Calculated properties

crystal; symmetry; measured; method; volume per atom [Å3/atom]
Li2GeO3; Cmc21; volume 10.66 Å³/atom (diffraction); DFT-HSE06; 11
PtAuO4; Cmmm; -; DFT-r2SCAN; 11
Zr2N2Se; P63/mmc; -; r2SCAN+rVV10; 15
Cu3Ca4H12; Im-3m; -; DFT-PBEsol; 9
WMo2O9; Amm2; -; r2SCAN+D4; 13
CoYBC; P4/nmm; -; DFT-r2SCAN; 12
HfSb2Se5; P-3m1; -; r2SCAN+D4; 27
CuBeP; P4/nmm; -; DFT-r2SCAN; 12
Ga4CdLi; P-6m2; -; DFT-r2SCAN; 19
Y2Ti3MoO12; P21; -; DFT-r2SCAN; 11
Sn17Pd17Hf16Li4; I-4; -; DFT-r2SCAN; 20
Cr2ZnHgO8; P-1; -; r2SCAN+rVV10; 13
LiPdCu6; I4/mmm; -; DFT-r2SCAN; 12
CuGaTe2; Pna21; -; r2SCAN+rVV10; 27
CuLi2P; F-43m; CuLi2P (P-3m1): volume 13.68 Å³/atom (diffraction); DFT-r2SCAN; 12
ZnBa2GeSi2; Imm2; -; r2SCAN+rVV10; 26